Simulation summary

NbV2C3 in P-3m1; r2SCAN+D3(BJ); calculated energy gap: 0.00 eV
ordered AlTe0.5Se0.5 in Cm; HSE06@PBE; calculated energy gap: 1.52 eV
WMoO6 in Pmm2, +1.2% biaxial strain in the (001) plane; GGA-PBE; calculated energy gap: 0.19 eV
Ba3Cd2As4 in C2/m; PBE+SOC; calculated energy gap: 0.00 eV
AsI3 in R-3, at p = 0.5 GPa; PBE0; calculated energy gap: 3.36 eV; vs expt.: AsI3 (R-3) at ambient pressure: band gap = 2.08 eV (293 K, indirect, optical absorption)
GaBiPSb in Pmm2, lattice parameters set to InGaPSb values; LDA; calculated energy gap: 0.00 eV
GaN; HSE; calculated energy gap: 3.23 eV; vs expt.: band gap = 3.39 eV (2H, direct)
half-Heusler PdScSb in F-43m; r2SCAN+rVV10; calculated energy gap: 0.33 eV; vs expt.: band gap = 0.23 eV
SnHf2Sr3O9 in P4/mmm, at p = 7.5 GPa; HSE06@PBE; calculated energy gap: 5.21 eV
SiC7 in P-43m, under biaxial strain of +1.6% in the (001) plane; GGA-PBEsol; calculated energy gap: 2.11 eV
HfCdO3 in R3c; GGA-PBE; calculated energy gap: 2.33 eV
TiLi2TeO6 in R3, lattice parameters set to Li2ZrTeO6 values; HSE; calculated energy gap: 3.57 eV; vs expt.: unstrained TiLi2TeO6 (Pnn2): band gap = 3.67 eV
ordered W0.5Mo0.5Te2 in P-6m2, under biaxial strain of +3% in the (0001) plane; PBE0@PBE; calculated energy gap: 1.55 eV
HgClI in P-4m2; HSE06@PBE; calculated energy gap: 1.67 eV
Zr2NbWC4 in C2/m; GGA-PBEsol; calculated energy gap: 0.00 eV
ZnPb3O4 in I4mm; r2SCAN+rVV10; calculated energy gap: 2.05 eV
BaCaHf2O6 in P4/mmm; GGA-PBEsol; calculated energy gap: 3.56 eV
AlY2InN4 in P-4m2; HSE06@PBE; calculated energy gap: 1.20 eV
WSSe in R3m; PBE0@PBE; calculated energy gap: 1.91 eV; vs expt.: WSSe (R3m): optical gap = 1.77 eV (film, 1 layer, 295 K, micro-photoluminescence peak)
Cd5Ag5Sr2 in P-6m2; r²SCAN; calculated energy gap: 0.00 eV
ordered CdS0.5Se0.5 in P-6m2, under biaxial strain of -1.2% in the (0001) plane; HSE; calculated energy gap: 0.67 eV
Zn4SSeTe2 in Pm, at p = 1.5 GPa; HSE06@PBE; calculated energy gap: 1.71 eV
Sc2AsN in Cm, lattice parameters set to Ga2AsN values; revTPSS; calculated energy gap: 0.57 eV
In2YN3 in Immm, under biaxial strain of -0.8% in the (001) plane; HSE06@PBE; calculated energy gap: 1.20 eV